{"compound": "MgSiO3 post-perovskite", "space_group": "Cmcm", "system": "+2.25% shear strain between [010] and [100]", "measured": "unstrained MgSiO3 (R-3): highest zone-centre phonon 802 cm⁻¹ (powder, 293 K, Raman spectroscopy)", "method": "hybrid DFT (HSE06)", "remark": "without LO-TO splitting", "highest-frequency Γ mode without LO–TO splitting [cm^-1]": 838}